In experiments on TaGa3 (I4/mmm), the volume is 16.05 Å³/atom (diffraction). According to MACE-MPA-0 (machine-learned potential), orthorhombic TaGa3 in Fmmm, no. 69 has a volume of 15.7 Å³ per atom.
Measurements on AgNbO3 (Pbcm) find a volume of 12.15 Å³/atom (292 K, diffraction). At the PBEsol level, tetragonal silver niobium oxide (AgNbO3) in P4mm, no. 99 shows a volume of 12.4 Å³ per atom.
According to MS-B86bl, orthorhombic TaMoIr2 in Cmmm, no. 65 has a volume of 15.1 Å³ per atom.
According to MS-B86bl, cubic MgLaCd2 in Fm-3m, no. 225 has a volume of 25.6 Å³ per atom.
According to HISS, trigonal BaScCu2Si2 in P-3m1, no. 164 has a volume of 20.1 Å³ per atom.
According to PET-OMat-S (machine-learned potential), tetragonal PtRh4Ti5 in P4/mmm, no. 123 has a volume of 15.2 Å³ per atom.
According to PBEsol, orthorhombic BaSr3Co2Pd2N2 in Fmmm, no. 69 has a volume of 20.2 Å³ per atom.
At the mBEEF level, tetragonal Ca2MgY in P4mm, no. 99 shows a volume of 35.4 Å³ per atom.
At the r2SCAN level, hexagonal Hf4AsC2S in P-6m2, no. 187 shows a volume of 15.3 Å³ per atom.
At the SevenNet-0 (machine-learned potential) level, cubic lanthanum monoxide (LaO) in I-43m, no. 217 shows a volume of 26.6 Å³ per atom.
At the rev-vdW-DF2 level, monoclinic TiSn3S6Se2 in C2/m, no. 12 shows a volume of 24.1 Å³ per atom.
At the BEEF-vdW level, tetragonal Hf2PdCu2 in I4/mmm, no. 139 shows a volume of 16.7 Å³ per atom.
According to SCAN+rVV10, tetragonal Ge2Sn in P4/nmm, no. 129 has a volume of 21.6 Å³ per atom.
At the PET-OMat-S+D3(BJ) (machine-learned potential) level, monoclinic MoSTe in Cm, no. 8 (-3% uniaxial strain along [010]) shows a volume of 20.7 Å³ per atom.
At the r2SCAN level, orthorhombic Ba2MgCd3Ge4 in C222, no. 21 shows a volume of 24.9 Å³ per atom.
According to PBEsol+SOC, tetragonal TaPd in P4/nmm, no. 129 has a volume of 16.1 Å³ per atom.